- CuPdBiSe3 (space group P212121), (001) surface, 13.3 Å film: HSE12 calculated direct gap Eg,dir 1.715 eV
- ordered Bi₂S₁.₅Se₁.₅ (space group #26), (110)-oriented surface, 7.8 Å film: HSE06 calculated direct gap Eg,dir 1.767 eV
- Ga₂HgSe₂ (space group #12), (010)-oriented surface, 5.6 Å film: GW (G₀W₀@r2SCAN) calculated direct gap Eg,dir 2.499 eV
- potassium sulfhydrate (space group #160), (112̄0)-oriented surface, 9.8 Å film: HSE06 calculated direct gap Eg,dir 4.077 eV
- strontium monotelluride (space group #194), (101̄0)-oriented surface, 11.9 Å film: GW (G₀W₀@r2SCAN) calculated direct gap Eg,dir 3.601 eV; vs experiment: bulk SrTe (Fm-3m): smallest direct gap 3.6 eV (optical spectroscopy)
- TlBeCl₃ (space group #12): PBEsol calculated direct gap Eg,dir 3.959 eV
- ordered Mg₀.₅Zn₀.₅O (space group #51): HSE12 calculated direct gap Eg,dir 5.139 eV; vs experiment: Mg0.5Zn0.5O (alloy, P63mc): band gap 4.5 eV (film)
- Pb6Se5Te (space group C2/m): GAM calculated direct gap Eg,dir 0.569 eV
- ZnAcAsO (space group #129), (100)-oriented surface, 8.3 Å film: HSEsol calculated direct gap Eg,dir 1.695 eV
- In3Ga2Sb5 (space group I-4m2), (100) surface, 4.5 Å film: r2SCAN calculated direct gap Eg,dir 0.955 eV
- Cd₂OSe (space group #122), (110)-oriented surface, 5.9 Å film: HISS calculated direct gap Eg,dir 2.542 eV
- tetragonal perovskite cesium strontium chloride, (100)-oriented surface, 11.6 Å film: HSE06 calculated direct gap Eg,dir 5.934 eV